First-principles data

At the SevenNet-l3i5 (machine-learned potential) level, In2GaTe2Se in P3m1, trigonal shows a formation energy per atom of -0.32 eV atom⁻¹.
According to vdW-DF2, rhombohedral lithium niobate in R3c, rhombohedral (remark: doubtful: it includes the strain energy of another functional's geometry) has a formation energy per atom of -2.89 eV atom⁻¹. Experimentally, LiNbO3 (R3c) has a formation enthalpy of -1342 kJ/mol, or -2.782 eV/atom (rhombohedral, powder, 298 K, oxide melt solution calorimetry with thermochemical cycle).
At the DFT (LDA) level, Sc2InAlGaN5 in C2/m, monoclinic (remark: doubtful: it includes the strain energy of another functional's geometry) shows a formation energy per atom of -1.30 eV atom⁻¹.
At the WC level, cubic perovskite cesium tin iodide (remark: doubtful: it includes the strain energy of another functional's geometry) shows a formation energy per atom of -1.10 eV atom⁻¹.
At the DFT-r2SCAN level, ZrNb3Si2C6 in P3m1, trigonal shows a formation energy per atom of -0.12 eV atom⁻¹.
According to DFT-r2SCAN, AlGaZnO4 in Imma, orthorhombic has a formation energy per atom of -2.45 eV atom⁻¹.
At the rSCAN level, LiSbTiSnO6 in R3 (remark: doubtful: it includes the strain energy of another functional's geometry) shows a formation energy per atom of -2.12 eV atom⁻¹.
According to PBE+D3(BJ), SiGeCO2 in C2221, orthorhombic has a formation energy per atom of -1.17 eV atom⁻¹.
According to DFT-PBE, Cs2LiVO4 in Cmc21, orthorhombic (remark: doubtful: it includes the strain energy of another functional's geometry) has a formation energy per atom of -2.25 eV atom⁻¹.
At the MACE-MPA-0 (machine-learned potential) level, GaAlP2 in P3m1, trigonal shows a formation energy per atom of -0.53 eV atom⁻¹.
According to PBE+D3(BJ), Au2Tl3Ga in Fmm2, orthorhombic (remark: doubtful: it includes the strain energy of another functional's geometry) has a formation energy per atom of 0.04 eV atom⁻¹.
At the rev-vdW-DF2 level, a sheet of W3SeS5 shows a formation energy per atom of -0.82 eV atom⁻¹.
According to PET-OMat-S (machine-learned potential), In3GaTe4 in P-1 has a formation energy per atom of -0.28 eV atom⁻¹.
At the PBE+D3 level, Al6GaBAs8 in P3m1, trigonal (remark: doubtful: it includes the strain energy of another functional's geometry) shows a formation energy per atom of -0.33 eV atom⁻¹.
According to DFT (LDA), a sheet of Bi2Sb2Se3S3 (remark: doubtful: it includes the strain energy of another functional's geometry) has a formation energy per atom of -0.28 eV atom⁻¹.
At the DFT-r2SCAN level, PdNi7Ge4Si4 in Pm, monoclinic shows a formation energy per atom of -0.36 eV atom⁻¹.
According to DFT-PBEsol, a sheet of Pt3S2Se4 has a formation energy per atom of -0.37 eV atom⁻¹.
According to MACE-MPA-0 (machine-learned potential), LuNaSSe in I41md, tetragonal has a formation energy per atom of -1.71 eV atom⁻¹.
At the r²SCAN+rVV10 level, a sheet of HfTeS2 in P21/m, monoclinic (layer count 1) (remark: doubtful: it includes the strain energy of another functional's geometry) shows a formation energy per atom of -1.21 eV atom⁻¹.
At the DFT-PBE level, GeBi2Te4 in R3m (remark: doubtful: it includes the strain energy of another functional's geometry) shows a formation energy per atom of -0.17 eV atom⁻¹. Experiment gives GeBi2Te4 (R-3m) a formation enthalpy of -114 kJ/mol.
According to DFT-PBE, B1 strontium telluride (remark: doubtful: it includes the strain energy of another functional's geometry) has a formation energy per atom of -1.75 eV atom⁻¹.
At the DFT (LDA) level, fluorite-type cobalt disilicide (remark: doubtful: it includes the strain energy of another functional's geometry) shows a formation energy per atom of -0.61 eV atom⁻¹. When it is measured, the formation enthalpy is -102.8 kJ/mol.
According to MACE-MPA-0 (machine-learned potential), Ta2NbAsO10 in Amm2, orthorhombic has a formation energy per atom of -2.44 eV atom⁻¹.
According to PET-MAD-S 1.6 (machine-learned potential), MgIn3Pt4Zn4 in Pmm2, orthorhombic has a formation energy per atom of -0.48 eV atom⁻¹.
According to DFT-PBEsol, TaNb4N5 in Amm2, orthorhombic has a formation energy per atom of -1.38 eV atom⁻¹.
According to DFT-PBEsol, SnGe2W3O15 in Cm has a formation energy per atom of -1.84 eV atom⁻¹.
According to SevenNet-l3i5 (machine-learned potential), Ag2SeO4 in Fddd has a formation energy per atom of -0.44 eV atom⁻¹. Measurements on it find a formation enthalpy of -420.5 kJ/mol, or -0.6226 eV/atom (compiled standard enthalpy of formation).
According to DFT-PBE, ZrHfTi2O8 in P2, monoclinic has a formation energy per atom of -3.27 eV atom⁻¹.
According to WC, LiCoO2 in P63mc (remark: doubtful: it includes the strain energy of another functional's geometry) has a formation energy per atom of -1.58 eV atom⁻¹. Measurements on LiCoO2 (R-3m) find a formation enthalpy of -678.1 kJ/mol (powder, 298 K, high-temperature oxide melt drop solution calorimetry).
At the PBE+D3(BJ) level, Ge5SiAsP5 in Cm, monoclinic shows a formation energy per atom of -0.04 eV atom⁻¹.
According to PET-OMat-S (machine-learned potential), TiNb5Cr2C4 in Pm has a formation energy per atom of -0.40 eV atom⁻¹.
At the optB86b-vdW level, tetragonal thallium monoselenide in I4/mcm, tetragonal (remark: doubtful: it includes the strain energy of another functional's geometry) shows a formation energy per atom of -0.26 eV atom⁻¹. Experimentally, TlSe (I4/mcm) has a formation enthalpy of -61 kJ/mol, or -0.316 eV/atom (α, 298.15 K, electrochemical cell).